| Formula | Symmetry | expt. | Method | Enthalpy of formation [eV per atom] |
|---|---|---|---|---|
| 3R-CaSi2 | R-3m | CaSi2 (6-layer polytype, R-3m): formation enthalpy -113.4 kJ/mol (powder, 298 K, Knudsen effusion mass spectrometry and microbalance) | r2SCAN meta-GGA | -0.43 |
| CrCe3Na3O8 | R-3m | - | r2SCAN+U | -2.83 |